1. Ti2VO6(100) slab in Pnnm, #58, t_film = 4.7 Å: DFT-PBEsol work function Φ 5.10 eV
2. Ta4SnC2P, (11-20) film, ~8 Å thick, indexed on the ordered crystal's axes, outermost Sn replaced by Si: DFT-HSE06 work function Φ 4.22 eV
3. CdPSe2S, Sb substituting for Se in a sheet, 1 in 12: PET-OMat-S (machine-learned potential) energy of substitution 1.58 eV
4. TaMoSe4 in Cm, #8, sheet, N = 2 layers: HSE06+D3(BJ) calculated electronic band gap 0.21 eV
5. Ba2Ag4BiAs3 in P-4m2, #115, neutral arsenic vacancy defect (VAs) (4-fold site), simulation box of 30 atoms: BEEF-vdW N(E) within ~0.4 eV of EF 0.291 states/eV per atom
6. ordered Mg0.5Zn0.5S(010) slab in Pnma, #62, t_film = 9.1 Å: DFT-HSE06 ⟨dNN⟩ 2.319 angstrom, slab thickness d between the centres of the outermost atoms 7.795 angstrom, shortest nearest-neighbor distance 2.209 angstrom
7. ZrPt6Ag in P4/mmm, #123, zinc dopant on a platinum site (ZnPt) (next to 4 Ag and 8 Pt), 16.7% Zn substitution: HISS N(E) within ~0.4 eV of EF 0.230 states/eV per atom
8. Sc4Co6InGa in P-3m1, #164: DFT-PBEsol transverse elastic wave velocity in the polycrystal 2.548 km s⁻¹, Debye temperature (elastic) 351.9 K
9. Hf3Ta3NbC7 in P1, #1, neutral tantalum vacancy defect (VTa) (site 3 of 3), simulation box of 28 atoms: rMS-RPBEl N(E) within ~0.4 eV of EF 0.223 states/eV per atom
10. Zr2TiN in Immm, (100) surface, 4.9 Å film: DFT-r2SCAN work function Φ 2.86 eV
11. Rh2Ge in Pnma, (100) surface, 5.4 Å film: PET-OMat-S (machine-learned potential) surface energy γ 1.60 J m-2
12. 4H-Ag(11-20) slab in P63/mmc, #194, t_film = 4.3 Å: HSE03 (remark: doubtful) N(E) within ~0.2 eV of EF 0.412 states/eV per atom
13. In5AsSb4 in R-3m, (11-20) surface, 8.4 Å film: HSE12s work function Φ 4.72 eV
14. NiCu(10-11) slab in R-3m, #166, t_film = 8.5 Å: EV93 net magnetic moment μ 0.27 μ_B/atom
15. Ca3Zn2As4 in C2/m, Mg substituting for Zn, 1 in 8: DFT-r2SCAN energy of substitution -0.53 eV
16. In6Ga2TeSe7, silicon dopant on an indium site (SiIn) (site 3 of 6) in a sheet, substitution level 1/12: DFT-HSE06 calculated maximum gap around the Fermi energy 1.914 eV, calculated gap between the highest occupied and lowest unoccupied levels 0.000 eV
17. trigonal silver fulminate (AgNCO) in R-3, #148: DFT-PBEsol length of lattice vector a 15.64 angstrom, unit-cell parameter c 5.676 angstrom; vs observed: a = 15.427, c = 5.726 Å (trigonal, single crystal, X-ray diffraction)
18. Pd5Au3 in Cmmm, #65: DFT (LDA) cell volume per atom 15.0 Å³/atom
19. MgScPtCu in F-43m, #216, neutral platinum antisite on the magnesium site (PtMg), simulation box of 32 atoms: DFT-r2SCAN N(E) within ~0.4 eV of EF 0.523 states/eV per atom
20. DyY3Ni2Ge6 in P6/mmm, #191: DFT-PBEsol ρ_calc 7.110 g/cm^3, ⟨dNN⟩ 2.532 angstrom, length of lattice vector a 8.136 angstrom, unit-cell parameter c 4.002 angstrom, avg. distance from Y to its 12 NNs 3.063 angstrom, avg. distance from Dy to its 12 NNs 3.155 angstrom
21. hexagonal BN: DFT-HSE06 calculated electronic band gap 5.48 eV; vs observed: band gap = 5.9 eV (h-BN, approximate)
22. Nb4Fe2NiPtSn4 in I-4, #82: DFT-r2SCAN cell volume per atom 18.3 Å³/atom
23. LuInTeSe in Cm: DFT-r2SCAN formation energy -1.24 eV/atom
24. Rb2K2BeAs2 in R-3m, #166: DFT-HSE06 (remark: doubtful) hole effective mass mh* harmonically averaged over directions 1.753 mₑ
25. AgCu7 in Cmmm, #65: DFT-PBEsol N(E) within ~0.4 eV of EF 0.294 states/eV per atom
26. Sc2Pd3Sn2 in R3m: DFT-r2SCAN N(E) within ~0.4 eV of EF 0.566 states/eV per atom
27. Ti10Ga6N in P-31m, #162, tungsten dopant on a titanium site (WTi) (site 2 of 3), substitution level 1/20: r2SCAN+D3(BJ)-ATM N(E) within ~0.4 eV of EF 0.804 states/eV per atom
28. Cu2MnGeSe4 in Pmn21, neutral F interstitial, 32-atom cell, from the pure elements: DFT-PBEsol E_form -2.31 eV
29. TiTaMnIr, (110) film, ≈9 Å thick, Ir → Pt substitution at the outermost Ir sites: DFT-r2SCAN work function Φ 4.54 eV
30. In2Ga4Te5Se in Cm, #8: rev-vdW-DF2 CBM effective mass 0.12 mₑ
31. MnAl2 in Fddd, #70: DFT-HSE06 calculated electronic band gap 0.00 eV
32. Sb2Se3 in P21/c, #14: rVV10 cell volume per atom 29.4 Å³/atom; vs observed: Sb2Se3 (Pnma): volume = 27.09 Å³/atom (diffraction)